DFT results

Compound	Symmetry	Case	experimental value	Functional	Remark	Result
HgI3	No. 5	-	-	PBEsol	-	mean atomic volume 42.2 Å^3/atom
Mg2Cd2Se3S	No. 1	-	-	HSE06	doubtful: it includes the strain energy of another functional's geometry	enthalpy of mixing ΔH_mix from the Pc end members MgCdSe2 and MgCdS2 -4.635 meV per atom
RuCuBi2O6	R3	-	-	PBEsol+SOC	not the ground state	DOS near EF (about ±0.2 eV) 0.595 states/eV per atom; maximum site-projected spin moment 0.704 μ_B; maximum absolute site-resolved orbital moment m_orb 0.026 μ_B
Co3Al2B2	No. 65	-	-	PET-OMat-S (machine-learned potential)	-	arithmetic mean of the Voigt and Reuss shear moduli 93.31 GPa; Young's modulus E in the Hill approximation 240.5 GPa; Hill-averaged Poisson ratio 0.289; isotropic aggregate VP 7.178 km s⁻¹; transverse sound velocity vt of the polycrystalline aggregate 3.912 km s⁻¹; ΘD (elastic) 606.7 K
MoS2	No. 166	using the HfS2 cell parameters	unstrained MoS2 (P63/mmc): highest zone-centre phonon 470 cm⁻¹ (300 K, infrared reflectivity)	rVV10	doubtful; without LO-TO splitting	top zone-centre optical mode 280 cm⁻¹
SnGe3Si8	No. 156	-	-	PET-MAD-S 1.6 (machine-learned potential)	-	formation energy from the elements 0.06 eV per atom
MgHgSn2As3P	P1	+1.5% biaxial strain in the (001) plane	-	r2SCAN	-	mean atomic volume 27.6 Å^3/atom
Zr4P2Se3S	No. 6	-1.5% axial strain in the [100] direction	-	rVV10	without LO-TO splitting	top zone-centre optical mode 363 cm⁻¹